First-principles data

Within B1WC, a Pt dopant on an In site in InO3Y in P63cm, no. 185 (1 in 6) is found to have a calculated largest spacing between adjacent energy levels near the Fermi level of 1.760 eV, a calculated occupied-unoccupied gap of 1.760 eV, a net spin magnetic moment per cell of 1 μB and a largest local magnetic moment (spin contribution) of 0.542 μB. In the lab, undoped InO3Y (P63cm) shows a band gap of 3.8 eV (powder, diffuse reflectance edge).